formula  space group  case  experiment  theory  remark  result
Zr4CN  Cmmm  -  -  r²SCAN  -  unit-cell parameter a 7.701 Å; unit-cell parameter b 7.726 Å; cell parameter along the c axis 3.356 Å; density 6.501 g cm⁻³; ⟨d_NN⟩ 2.288 Å; distance from zirconium to the closest atom in its first coordination shell 2.287 Å
tetragonal Y2GeMoO8  #82  -  -  HSE  -  density 5.523 g cm⁻³; ⟨d_NN⟩ 1.866 Å; unit-cell parameter a 5.084 Å; cell parameter along the c axis 11.04 Å; mean interatomic distance between yttrium and its 8 nearest neighbouring atoms 2.356 Å
orthorhombic GaTi2  #63  -  -  r2SCAN+SOC  -  density of electronic states g(E) within roughly 0.2 eV on either side of the Fermi level 0.858 states/eV per atom
tetragonal Fe2BaPAs  #107  +1.5% [100] uniaxial strain  -  r²SCAN  without LO-TO splitting  highest phonon wavenumber at q = 0 (without LO–TO splitting) 417 cm⁻¹
rhombohedral NiPtLaSi  #160  -  -  GGA-PBEsol  -  elastic tensor component C13 77.84 GPa; elastic tensor component C33 164.7 GPa; elastic tensor component C44 16.11 GPa; direction-averaged Drude plasma frequency 4.952 eV; Drude ħω_p (ab-plane component) 5.616 eV; bare c-axis plasma frequency ω_p,c 3.239 eV
MgLaZnIn2  I4mm  -  -  r²SCAN  -  electron-phonon resistivity at 300 K 22 uOhm cm
tetragonal Cd4RbP2As  #123  -  -  r²SCAN  -  hole conductivity effective mass (directional harmonic mean) 0.228 m₀
Cs3K3BrCl2I3  Cm  -  -  PET-OMAD-S (machine-learned potential)  -  atomic volume 43 Å^3/atom
monoclinic LaSr2NaSe4  #10  -  -  MS0  -  hole conductivity effective mass (directional harmonic mean) 0.739 m₀
tetragonal ZnAuCuGeTe4  #82  -  -  r2SCAN+D3(BJ)-ATM+SOC  -  calculated electronic band gap 0.0 eV
orthorhombic Au2BaSiSe4  #23  -  -  PET-OMat-S (machine-learned potential)  -  formation energy per atom -0.8 eV/atom
trigonal Ti4CSb2N  #164  -  -  mBEEF  -  formation energy per atom -0.9 eV/atom
MgO  -  +0.5% [111] uniaxial strain  unstrained MgO (rock-salt, Fm-3m): band gap 7.8 eV (approximate)  LC-ωPBE  -  calculated E_g (direct) 12.26 eV; energy difference ΔE with respect to the unstrained lattice 0.243 meV/atom; σ_uniaxial (tensile > 0) 1.838 GPa
tetragonal Sb2CrO2Se3  #139  -  -  SevenNet-0 (machine-learned potential)  -  modulus of rigidity (Hill average) 23.43 GPa; Hill-averaged Young's modulus 62.25 GPa; elastic tensor component C11 106.5 GPa; elastic tensor component C12 52.40 GPa; elastic tensor component C13 30.62 GPa; elastic tensor component C33 106.2 GPa
tetragonal Au2BaBAs  #107  -  -  r²SCAN  -  ρ_0 × λ (∥ c) 123.7 10⁻¹⁶ Ω m²
trigonal Nb2C  #164  -3.6% [0001] uniaxial strain  -  HSE  without LO-TO splitting  highest phonon wavenumber at q = 0 (without LO–TO splitting) 655 cm⁻¹
hexagonal GeSe2  #186  ε_biax = -4.5% in the (0001) plane  -  r2SCAN+rVV10  -  density of electronic states g(E) within roughly 0.2 eV on either side of the Fermi level 0.232 states/eV per atom; energy difference ΔE with respect to the unstrained lattice 54.97 meV/atom; average in-plane normal stress (+ tensile, − compressive) -9.207 GPa
Pb4CdTe5  R-3m  -  -  PET-OMAD-S (machine-learned potential)  -  elastic tensor component C44 26.27 GPa; VRH Poisson's ratio 0.332; aggregate compressional wave velocity V_P 2.797 km s⁻¹; transverse acoustic velocity v_T in polycrystalline form 1.402 km s⁻¹; θ_D from the mean sound velocity 147.4 K
rhombohedral PbGa2Br6  #146  -  -  rVV10  -  atomic volume 33 Å^3/atom
hexagonal CoIrV  #194  -  -  SG4  -  bulk elastic modulus 306 GPa
tetragonal Pd8Co  #139  -  -  PET-OMat-S (machine-learned potential)  -  elastic tensor component C44 78.01 GPa; VRH Poisson's ratio 0.354; aggregate compressional wave velocity V_P 4.476 km s⁻¹; transverse acoustic velocity v_T in polycrystalline form 2.128 km s⁻¹; θ_D from the mean sound velocity 289.6 K
β-Si3N4  P63/m  -  formation enthalpy -828 kJ/mol (powder, 298.15 K, fluorine combustion calorimetry)  r²SCAN  -  formation energy per atom -1.3 eV/atom
trigonal MoHfVC3  #164  -  -  GGA-PBEsol  -  calculated electronic band gap 0.0 eV
monoclinic GaLuK2O4  #10  fixed K2LuInO4 cell  -  DD-RSH-CAM  -  calculated E_g (direct) 5.327 eV